First-principles data

Zn3SeTe2 (I-4m2); Stillinger-Weber (force field); cell volume per atom: 26 Å³/atom
CuAu-ordered InGaSb2 (P-4m2); DFT-PBE (remark: without LO-TO splitting); highest Γ-point phonon frequency: 195 1/cm
InGaBi2 (R3m), on the lattice of InGaSb2; rSCAN; mean density of states in a window of roughly ±0.2 eV centred on EF: 0.050 states/eV per atom
Ge9Si (R3m); DFT-PBEsol; cell volume per atom: 23 Å³/atom
S3SeSn2, nanosheet, under an in-plane biaxial strain of +3%; DFT-PBE; ionization energy: 6.7 eV
O4TaTi (P-42_1m); DFT-PBE (remark: doubtful: it includes the strain energy of another functional's geometry); E_f: -2.9 eV per atom
Cl2Cs3I (P-6m2); MACE-MPA-0 (machine-learned potential); elastic constant C44: 4.38 GPa
Fe3Pd (C2/m); DFT-PBEsol; calculated density: 9.216 g/cc; average nearest-neighbor distance ⟨dNN⟩: 2.540 Å; unit-cell edge length a: 9.011 Å; b-axis lattice constant: 5.196 Å; c-axis lattice parameter: 4.492 Å; β (conventional cell): 110.1 °
AlInPSb (P3m1); PET-OMat-S (machine-learned potential); minimum optical phonon frequency ω_min at the Γ point (imaginary modes negative): 47.91 1/cm
Ge3Si (P-4m2); DFT-PBEsol (remark: without LO-TO splitting); highest Γ-point phonon frequency: 395 1/cm
C3Si (Imm2), +3% [100] uniaxial strain; HSE06@PBE; calculated band gap: 1.7 eV
Ta2Zr (Fd-3m); vdW-DF-cx; mean density of states in a window of roughly ±0.2 eV centred on EF: 1.915 states/eV per atom
silver oxide (P-3m1), fixed Ti2O cell; DFT-PBE; product of resistivity and electron mean free path in the ab plane: 9.285 10⁻¹⁶ Ω m²; ρλ along the c-axis: 9.020 10⁻¹⁶ Ω m²
cubic gallium nitride, +3% (110) biaxial strain, out-of-plane dimension fixed; r²SCAN+D4; CBM effective mass: 0.15 m_0; vs experimental value: unstrained GaN (zincblende, F-43m): electron mass 0.15 m_e (band edge)
A15 trimolybdenum silicide (Pm-3n); DFT-PBEsol; unit-cell edge length a: 4.865 Å; calculated density: 9.115 g/cc; average nearest-neighbor distance ⟨dNN⟩: 2.504 Å; shortest Mo nearest-neighbour distance: 2.432 Å; d_max from Mo to its first coordination shell: 2.979 Å; vs experimental value: a = 4.888 Å (A15), density 8.97 g/cm³ (A15, from lattice constants, X-ray)
C2InNb (P3m1), ordering with P3m1 symmetry, 12% of pairs unlike; DFT-PBEsol; cell volume per atom: 15 Å³/atom
Ge2Si2TiV (F222), fixed TiTaGe2Si2 cell; DFT-r2SCAN; mean density of states in a window of roughly ±0.2 eV centred on EF: 0.374 states/eV per atom
VMoN2 (P63/mmc), P-3m1 order with 25% unlike pairs; DFT-PBEsol; cell volume per atom: 9 Å³/atom
alpha-SnSe (Pnma), +1.5% shear strain between [001] and [100]; DFT (LDA); calculated band gap: 0.4 eV; vs experimental value: unstrained SnSe (orthorhombic GeS type, Pnma): band gap 0.9 eV
Sc4AlN5 (I4/mmm), at 5 GPa; DFT-r2SCAN; calculated smallest direct gap: 0.421 eV
Bi2Ga2InP (I-4m2), +1% [100] uniaxial strain; DFT (LDA); mean density of states in a window of roughly ±0.2 eV centred on EF: 0.146 states/eV per atom
F2LiN2Sc (P2_1/c); PET-MAD-S 1.6 (machine-learned potential); minimum optical phonon frequency ω_min at the Γ point (imaginary modes negative): 75.37 1/cm
Li2NbO6Ta (R-3), +3.6% isotropic strain within the (0001) plane; GW (G0W0@PBE); calculated smallest direct gap: 3.935 eV
Cd5Se4Te (Imm2); PBEsol+D3(BJ); calculated smallest direct gap: 0.288 eV; vs experimental value: CdSe0.8Te0.2 (alloy, P63mc): band gap 1.56 eV (film, optical absorption)